Computed values

HfTaC2 in P-6m2, V_C (q = 0) defect (next to 3 Hf and 2 Ta), 32-atom supercell, referenced to the pure elements
functional: optB88-vdW
remark: doubtful: it includes the strain energy of another functional's geometry
E_form: 2.11 eV

HfSiO4 in P21/c
functional: SevenNet-l3i5 (machine-learned potential)
average volume per atom: 10.1 Å^3/atom
measured: HfSiO4 (I41/amd): volume = 10.73 Å³/atom (diffraction)

ordered Na0.5Li0.5CuHf2Se5 in Amm2
functional: r2SCAN meta-GGA
remark: doubtful: it includes the strain energy of another functional's geometry
formation enthalpy: -1.32 eV per atom

ordered GaP0.5As0.5 in P3m1
functional: DFT (PBE)
a: 3.965 Å
lattice parameter c: 6.531 Å

alpha-quartz SiO2, Ga_Si defect, on 1 of 9 sublattice sites
functional: r2SCAN+D3(BJ)
net spin magnetization integrated over the cell: 1 μ_B
largest atomic spin magnetic moment: 0.179 μ_B

Mg2GeSiN4 in P21
functional: DFT-LDA
conduction-band effective mass: 0.32 m0

Co2FeTi in Fm-3m
functional: r2SCAN meta-GGA
remark: doubtful: it includes the strain energy of another functional's geometry
E_mix (ref. TiCo and FeCo, both Pm-3m): 9.882 meV per atom

TaTiSi2 in P-6m2, Zr_Ti defect, doped with 25% zirconium
functional: DFT-LDA
average DOS within approximately ±0.4 eV of the Fermi level: 0.524 states/eV per atom

ordered Al0.7In0.1Ga0.2P in Pm
functional: HSE03
theoretical band gap: 2.02 eV

CdPb3Te4(11-20) surface in R-3m, slab thickness = 9.0 Å
functional: DFT (PBEsol)
VBM depth below vacuum: 4.81 eV

ordered MgSn0.5Si0.5N2(100) surface in I-4, slab thickness = 4.7 Å
functional: PET-OMat-S (machine-learned potential)
surface energy σ: 1.51 J/m^2

GaCo2As, (001) film, approximately 9 Å thick, indexed in the ordered unit cell, with Pt on the outermost Co sites
functional: SCAN
remark: doubtful
average DOS within approximately ±0.2 eV of the Fermi level: 0.614 states/eV per atom